monoclinic AlNbO4 (C2/m, no. 12), temp. 300 K by r²SCAN -> lattice thermal conductivity 12 W/(m K), isotopically pure lattice thermal conductivity 12 W/(m K), lattice thermal conductivity in 100 nm grains 7.0 W/(m K), lattice thermal diffusivity 4.9 mm²/s, isochoric heat capacity 2.47 MJ/(m³ K), heat capacity weighted anharmonic linewidth percent of frequency 1.6 [experiment: thermal conductivity = 2 W/(m K) (polycrystal, 90.6% dense, 298 K, laser flash with DSC heat capacity)]
2H-BaCoO3 by r²SCAN+U -> site moments (Co) 0.97 μB [experiment: ordered moment = 0.53 μB (hexagonal, chains of face-sharing CoO6 octahedra, for Co, neutron powder diffraction)]
tetragonal Ga2 Si1 Te1 (I-42d, no. 122), CB electrons by HSE06 with spin–orbit coupling -> highest power factor over relaxation time (300 K) 23 ×10¹⁰ W/(m K² s), highest power factor over relaxation time (600 K) 73 ×10¹⁰ W/(m K² s), highest power factor over relaxation time (900 K) 140 ×10¹⁰ W/(m K² s)
rhombohedral Cu3 S1 Ta1 Te3 (R3m, no. 160), temp. 300 K by r²SCAN+rVV10 -> cubic forces at classical thermal displacements percent of harmonic 18, four phonon percent of heat carrying phonons scattering 8, tunnelling percent of conductivity 1